Simulation summary

| formula | symmetry | observed | functional | result |
|---|---|---|---|---|
| Al5 Au1 Lu3 | #189 | - | DFT-r2SCAN | volume 19.7 Å³/atom |
| Ba2MnSbO6 | I4/mmm | - | r2SCAN+U | density 6.74 g/cm³ |
| O6 Pd3 Te1 | #164 | - | HSE06+D3 | calculated least direct gap 2.49 eV; density 6.68 g/cm³; energy above competing phases 103 meV/atom |
| CaCrAs | Pnma | - | DFT-r2SCAN | largest atomic moment 3.69 μB; magnetisation 0.00 T; size of the spin polarisation at Fermi level 0.0 %; lead of parallel spins over the best other order -265 meV per magnetic atom |
| Mn3WO6 | R3 | ordered moment = 4.2 μB (Ni3TeO6-type, for Mn, 5 K, neutron powder diffraction) | r2SCAN+U+rVV10 | largest atomic moment 4.17 μB; magnetisation 0.51 T; lead of parallel spins over the best other order -35 meV per magnetic atom |
| bismuth oxide fluoride (BiOF) | #63 | BiOF (P4/nmm): volume = 14.57 Å³/atom (diffraction) | r2SCAN+D4 | volume 14.2 Å³/atom |
| Cr1 Na1 O8 Ti3 | #8 | - | r2SCAN+U | formation energy -2.99 eV/atom |
| ferrous oxide (FeO) | #131 | FeO (Fm-3m): ordered moment = 4.03 μB (for Fe, for the composition Fe₀.₉₉O, at 8 K, by neutron diffraction, on a powder) | r2SCAN+U | largest atomic moment 3.40 μB; magnetisation 0.00 T; lead of parallel spins over the best other order -75 meV per magnetic atom |
| sodium thioarsenite (Na3AsS3) | #161 | Na3AsS3 (P213): volume = 22.45 Å³/atom (diffraction) | DFT-PBE | volume 23.9 Å³/atom |
| Co2 O7 Rb5 | #64 | - | r2SCAN+U | net magnetic moment 0.00 μB/atom |
| B2 Ge1 O6 Sr1 | #148 | - | DFT-HSE06 | calculated band gap 6.52 eV |
| CsCl-type LaTl | #221 | - | DFT-PBE | formation energy -0.42 eV/atom |